Simulation summary

[LDA (VWN)] SnGeTe4 [#164]: computed VBM–CBM gap = 0.00 eV
[DFT-LDA] α-GeTe: V/N = 26.1 Å3/atom; vs measured: GeTe (Fm-3m): volume 26.81 Å³/atom (diffraction)
[r2SCAN meta-GGA] rock-salt CsBr, (001)-plane biaxial strain: -4.5% (remark: without LO-TO splitting): maximum zone-center phonon frequency (no LO-TO splitting) = 103 cm^-1; vs measured: unstrained CsBr (Pm-3m): highest zone-centre phonon 76.39 cm⁻¹ (measured phonon dispersion)
[GGA-PBEsol] cubic KNbO3: V/N = 12.7 Å3/atom; vs measured: KNbO3 (P4mm): volume 12.98 Å³/atom (diffraction)
[GGA-PBEsol] YSc2InN4 [#66]: effective mass of electrons = 0.27 mₑ
[GGA-PBE] BaCaTi2O6 [#123], under uniaxial strain of +1% in the [001] direction: V/N = 12.4 Å3/atom
[GGA-PBE] HfVNbN3 [#44]: V/N = 10.5 Å3/atom
[PBE0@PBE] InGaAlP3 [#8], (100)-plane biaxial strain: +1.6%: computed VBM–CBM gap = 2.85 eV